| formula | symmetry | system | method | volume [Å³/atom] | measured |
|---|---|---|---|---|---|
| ZnCd2Se3 | P3m1 | -2% [0001] uniaxial strain | DFT-HSE06 | 27 | - |
| dimagnesium silicate | Cmc21 | 10 GPa | PET-MAD-S 1.6 (machine-learned potential) | 8 | Mg2SiO4 (Pnma) at ambient pressure: volume 10.37 Å³/atom (diffraction) |
| ordered Cd0.75Mg0.25Se0.25Te0.75 | R3m | - | DFT-PBEsol | 32 | - |
| HfNb2N | P4/nmm | - | DFT-r2SCAN | 15 | - |
| Cs2PdSe2 | Immm | - | DFT-r2SCAN | 33 | - |
| Zr2TiSe4S2 | C2/m | - | r2SCAN+D3(BJ) | 24 | - |
| inverse spinel triiron tetraoxide | - | 10 GPa | r2SCAN+rVV10 | 10 | Fe3O4 (Fd-3m) at ambient pressure: volume 10.56 Å³/atom (diffraction) |
| LiSn2I5 | C2 | - | PET-OMAD-S+D3(BJ) (machine-learned potential) | 34 | - |
| Ti3C2N | P-3m1 | - | r2SCAN+SOC | 10 | - |
| CaCd3O4 | Pm-3m | - | DFT-r2SCAN | 13 | - |
| GeNb3C3Sn | Amm2 | - | DFT-HSE06 | 17 | - |
| As2SSe2 | R-3m | biaxially strained by -3% in the (0001) plane | CHGNet 0.3.0+D3(BJ) (machine-learned potential) | 21 | - |
| VMoP2 | Pmc21 | - | DFT-r2SCAN | 14 | - |
| ZnCuAl | Ama2 | - | DFT-r2SCAN | 13 | - |
| ZnAsP | I212121 | - | DFT-PBEsol | 19 | - |
| Zn3Al | I4/mmm | - | DFT (LDA) | 14 | - |